First-principles data

[DFT-PBEsol] CuIr3 [Cmmm], -1.2% uniaxial strain along [100]: lowest optical phonon at the zone centre (negative if imaginary) = 70.75 cm⁻¹
[DFT-r2SCAN] K3NaSe4O10 [Pm]: volume = 18.2 Å³/atom
[DFT-PBEsol] Na2YAsO4 [P2/m]: mean electron mass = 0.45 m_e
[DFT-r2SCAN] AlGa3S4Te2 [Cm]: mean distance from Ga to its 4 nearest neighbours = 2.390 Å, mean distance from Al to its 4 nearest neighbours = 2.366 Å
[DFT-HSE06] K2ThCu2S4 [C2/m]: calculated band gap = 2.09 eV; vs expt.: optical gap = 2.17 eV (at an unstated temperature, by optical spectroscopy)
[DFT-PBEsol] In2AlPSb2 [I-4m2]: shear modulus (Hill average) = 26.40 GPa, Young's modulus (Hill average) = 67.91 GPa, elastic constant C11 = 94.03 GPa, elastic constant C12 = 23.81 GPa, elastic constant C13 = 40.77 GPa
[SevenNet-0 (machine-learned potential)] Ca2AlF8 [C2/m], +3% shear strain between [100] and [010] (remark: without LO-TO splitting): top optical phonon = 544 cm-1
[TM] α-AgAlO2: volume = 11.0 Å³/atom; vs expt.: AgAlO2 (P63/mmc): volume = 11.09 Å³/atom (diffraction)
[DFT-PBEsol] Na2LuScSeS3 [Pm]: hole mass (harmonic mean over directions) = 0.461 m_e, shear modulus (Hill average) = 33.52 GPa, Young's modulus (Hill average) = 82.41 GPa, Poisson's ratio (Hill average) = 0.229, longitudinal speed of sound in a polycrystal = 4.688 km/s
[DFT-r2SCAN] YSc2Ni3 [P4/mmm], on the lattice of YSc2Pd3: mean distance to the nearest neighbour = 2.857 Å, mean distance from the Ni site to its first shell of neighbours = 3.067 Å
[DFT-HSE06] Si5C2Ge3 [R3m]: energy of formation = 0.38 eV/atom
[mBEEF] Cu2VTeS3 [Cm], -0.75% biaxial strain in the (001) plane: density of states within about 0.2 eV of the Fermi level = 0.557 states/eV per atom